Computed values

| compound | space group | system | method | remark | calculated bandgap energy [eV] | experimental value |
|---|---|---|---|---|---|---|
| (110) MgHfPtPd surface | No. 216 | slab thickness = 9.1 Å | hybrid DFT (HSE06) | - | 0.00 | - |
| RhPdZnGa | P4mm | - | hybrid DFT (HSE06) | - | 0.00 | - |
| (10-10) Mg4Au3In surface | No. 166 | slab thickness = 6.8 Å | DFT (r2SCAN) | - | 0.00 | - |
| CdHg2Te3 | I-4m2 | (100) surface, 4.6 Å film | HISS | - | 2.31 | - |
| (11-20) La4N2O surface | No. 166 | slab thickness = 3.6 Å | hybrid DFT (HSE06) | - | 0.00 | - |
| Pt8In | No. 139 | - | HSE12s | - | 0.00 | - |
| PtTeS4 | No. 2 | - | B1WC | - | 1.02 | - |
| (11-20) CoAuIn surface | No. 156 | slab thickness = 4.4 Å | DFT (PBEsol) | - | 0.00 | - |
| (010) Pt4Pd3 surface | No. 71 | slab thickness = 3.9 Å | HISS | - | 0.00 | - |
| (110) CsKPdH2 surface | No. 107 | slab thickness = 9.0 Å | hybrid DFT (HSE06) | - | 1.90 | - |
| In3PAs2 | No. 44 | - | hybrid DFT (HSE06) | - | 0.68 | In3PAs2 (alloy, F-43m): band gap = 0.7 eV (0 K, transmission edge and photoluminescence) |
| (100) TaW4 surface | No. 87 | slab thickness = 17.8 Å | DFT (r2SCAN) | - | 0.00 | - |
| Y4PdAg2Ga | R-3m | (10-10) surface, 5.8 Å film | r²SCAN+D3(BJ)+SOC | - | 0.00 | - |
| Bi5As3Te6 | No. 6 | - | DFT (PBEsol) | - | 0.00 | - |
| (100) CaAg2Zn2 surface | No. 139 | slab thickness = 6.3 Å | hybrid DFT (HSE06) | - | 0.00 | - |
| Cs2NiCl5 | No. 107 | - | HISS | - | 2.12 | - |
| HgZn3S3Te | Cm | - | DFT (PBEsol) | - | 0.00 | - |
| SiSn | Pmna | (100) surface, 6.3 Å film, hydrogen-capped | HSEsol+SOC | - | 1.59 | - |
| (110) MgMnRhPt surface | No. 216 | slab thickness = 8.6 Å | DFT-LDA | - | 0.00 | - |
| Ba2Cu2Cd2S5 | No. 12 | - | HISS+SOC | - | 2.67 | band gap = 2.21 eV (UV-vis diffuse reflectance) |
| ordered Mo0.5W0.5Ru3Ge4 | No. 146 | - | hybrid DFT (HSE06) | - | 0.00 | - |
| MoB | Pnma | - | PBEsol+DMFT | - | 0.00 | MoB (phase not stated): band gap = 0 eV (a metal, no gap) |
| (101) AgCu9 surface | No. 123 | slab thickness = 7.7 Å | hybrid DFT (HSE06) | - | 0.00 | - |
| (100) CrP surface | No. 109 | slab thickness = 6.0 Å | PBEsol+DMFT | - | 0.00 | - |
| LiBr | - | (11-20) film, about 8 Å thick, with I for the outermost Br | hybrid DFT (HSE06) | - | 5.68 | - |
| (001) Sc3GeTe2 surface | No. 70 | slab thickness = 6.0 Å | r²SCAN+SOC | - | 0.00 | - |
| (10-11) NiSn surface | No. 191 | slab thickness = 5.2 Å | hybrid DFT (HSE06) | - | 0.00 | - |
| (110) ScZrN2 surface | No. 123 | slab thickness = 4.5 Å | r²SCAN+SOC | - | 0.00 | - |
| (11-20) NbPtGe surface | No. 187 | slab thickness = 6.5 Å | DFT-LDA | - | 0.00 | bulk NbPtGe (Pnma): band gap = 0 eV (metallic, no gap) |
| (100) ErMnO3 surface | No. 62 | slab thickness = 8.2 Å | DFT (PBEsol) | doubtful | 0.00 | bulk ErMnO3 (P63cm): optical gap = 1.35 eV (powder, absorption edge) |
| MgHg2Te3 | Imm2 | (010) surface, 13.8 Å film | DFT (r2SCAN) | - | 1.18 | - |
| (010) SrAuGa2Sn surface | No. 44 | slab thickness = 9.3 Å | AM05 | - | 0.00 | - |